| compound | symmetry | system | functional | theoretical bandgap [eV] | experimental value |
|---|---|---|---|---|---|
| AuIn<sub>8</sub> | I4/mmm | (100) surface, d<sub>slab</sub> = 4.9 Å | DFT-r2SCAN | 0.00 | - |
| silver selenate (Ag<sub>2</sub>SeO<sub>4</sub>) | Fddd | (001) surface, d<sub>slab</sub> = 15.7 Å | rMS-RPBEl | 1.00 | - |
| ordered Na<sub>0.75</sub>Li<sub>0.25</sub>N<sub>3</sub> | C2/m | - | DFT-HSE06 | 5.28 | - |
| Ca2Mn2P2N | C2/m | (010) surface, 7.4 Å film | PBEsol+DMFT | 0.00 | - |
| InGa<sub>4</sub>Al | C2/m | (010) surface, d<sub>slab</sub> = 9.6 Å | DFT-r2SCAN | 0.00 | - |
| BeZnTe<sub>2</sub> | P3m1 | (11-20) surface, d<sub>slab</sub> = 8.2 Å | DFT-HSE06 | 2.95 | - |
| Rb2LiVS4 | Fddd | (010) surface, 6.5 Å film | DFT-HSE06 | 2.82 | - |
| Ti<sub>4</sub>AlC<sub>2</sub>S | P-6m2 | (11-20) surface, d<sub>slab</sub> = 6.2 Å | DFT-HSE06 | 0.00 | - |
| WPt5Zn4 | P4/mmm | (110) surface, 3.9 Å film | DFT-r2SCAN | 0.00 | - |
| AuNiSb | F-43m | - | HISS+SOC | 0.00 | - |
| ZnO2 | Pa-3 | (001) surface, 4.9 Å film | DFT-HSE06 | 3.92 | ZnO2 (Pa-3): band gap 4.6 eV (nanostructure, optical absorption) |
| CaPb2Te3 | P-3m1 | (10-10) surface, 11.8 Å film | SOGGA | 0.78 | - |